Calculated properties

formula; symmetry; measured; method; remark; result
nickel vanadium oxide NiV₉O₁₅; P1̄, no. 2; -; r²SCAN+U; -; net spin moment 0.60 Bohr magnetons per atom
iron boride Fe₄B₃; Pnma, no. 62; -; r2SCAN; -; "iron 3d density of states at the Fermi energy per eV per iron atom 0.59; boron 2p density of states at the Fermi energy per eV per boron atom 0.14"
barium indium oxide Ba₈In₈O₁₉; Cm, no. 8; -; r2SCAN; -; "C44 42.4 GPa; C55 51.6 GPa; C66 46.1 GPa; C15 3.3 GPa; C25 -8.0 GPa; C35 2.5 GPa"
sodium copper tantalum selenide NaCu₂TaSe₄; P4̄2m, no. 111; -; HSE06; -; "computed Eg^dir 2.88 eV; computed band gap with SOC 2.43 eV; computed minimum direct band gap with spin-orbit coupling 2.86 eV"
lanthanum iridium boride LaIr₃B₂; P6/mmm, no. 191; -; r2SCAN; -; "2p-projected electron count per B site in the occupied bands 2.5; DOS-weighted average of E − EF over occupied B 2p states -4.91 eV"
calcium cobalt nitride Ca₃CoN₃; P6₃/m, no. 176; -; r2SCAN; -; separation of the two highest valence bands in the VBM spin channel 0.00 eV
Pb₃Mg₃TeO₁₄P₂; P321, no. 150; -; r2SCAN; -; "6s-projected electron count per Pb site in the occupied bands 1.9; mean energy of the filled lead 6s states measured from the valence band edge -4.89 eV; 6p-projected electron count per Pb site in the occupied bands 0.9; mean energy of the filled lead 6p states measured from the valence band edge -2.70 eV; 3p-projected electron count per P site in the occupied bands 1.0; mean energy of the filled phosphorus 3p states measured from the valence band edge -4.92 eV"
SrPt₂Al₂ intermetallic; I4/mmm, no. 139; -; r2SCAN; -; "strontium 4d density of states at the Fermi energy per eV per strontium atom 0.37; platinum 5d density of states at the Fermi energy per eV per platinum atom 0.21; aluminum 3p density of states at the Fermi energy per eV per aluminum atom 0.40"
Nd3NbO7; Pnma; -; r²SCAN shifted to the HSE06 gap; 4f levels left out; "direct-transition absorption onset at α = 1 × 10⁴ cm⁻¹ 4.75 eV; computed absorption onset energy minus bandgap 0.27 eV; direct-transition absorption onset at α = 10 × 10⁴ cm⁻¹ 5.22 eV; α at 589 nm (direct transitions only) 0.00 per μm; ideal solar cell efficiency for a 0.5 μm thick absorber with direct absorption only 0.0 %"
cesium sodium iron bromide CsNaFe₂Br₈; P1̄, no. 2; -; HSE06; -; "maximum absolute local magnetic moment on Fe (atomic-sphere integration) 3.93 μB; maximum absolute local magnetic moment on Br (atomic-sphere integration) 0.14 μB"
lithium copper oxide Li₂CuO₂; C2/m, no. 12; Li2CuO2 (Immm): volume = 9.80 Å³/atom (diffraction); r2SCAN; -; cell volume per atom 9.1 A^3/atom
Li₃WP₂O₈; C2/m, no. 12; -; r²SCAN+U; -; "minimum P–O interatomic distance 1.50 Å; minimum Li–O interatomic distance 1.92 Å; minimum W–O interatomic distance 2.13 Å"